{"formula": "Sn₃GeO₄", "sg": "Cm, No. 8", "xc": "DFT (PBEsol)", "calculated smallest valence-to-conduction band gap at the same k-point [eV]": 1.607}
{"formula": "Al₃GaN₄", "sg": "Pm3̄m, No. 221", "xc": "DFT (PBEsol)", "calculated smallest valence-to-conduction band gap at the same k-point [eV]": 1.950, "measured": "Al0.75Ga0.25N (alloy, wurtzite, P63mc): band gap 5.25 eV (film, 300 K, deep-UV photoluminescence)"}
{"formula": "Ba₃Hf₂SnO₉", "sg": "P3̄m1, No. 164", "xc": "HSE06@PBE", "calculated smallest valence-to-conduction band gap at the same k-point [eV]": 6.418}
{"formula": "Si₄Ge₃Sn", "sg": "Pm, No. 6", "case": "(001) in-plane biaxial strain of +1%", "xc": "RPBE", "calculated smallest valence-to-conduction band gap at the same k-point [eV]": 0.230}
{"formula": "Sr2TiSnO6", "sg": "I4/m", "case": "-1.6% uniaxial strain along [100]", "xc": "RPBE", "calculated smallest valence-to-conduction band gap at the same k-point [eV]": 3.170}
{"formula": "In₂GaAlO₆", "sg": "Cm, No. 8", "case": "+3% (001) biaxial strain, out-of-plane dimension fixed", "xc": "DFT (PBE)", "calculated smallest valence-to-conduction band gap at the same k-point [eV]": 1.131}
{"formula": "wurtzite CdSe", "sg": "P63mc", "xc": "PW91", "calculated smallest valence-to-conduction band gap at the same k-point [eV]": 0.604, "measured": "band gap 1.7 eV (hexagonal)"}
{"formula": "Hf3ZrS3Se5", "sg": "P3m1", "case": "+2.4% biaxial strain in the (0001) plane", "xc": "HSE06@PBE", "calculated smallest valence-to-conduction band gap at the same k-point [eV]": 2.163}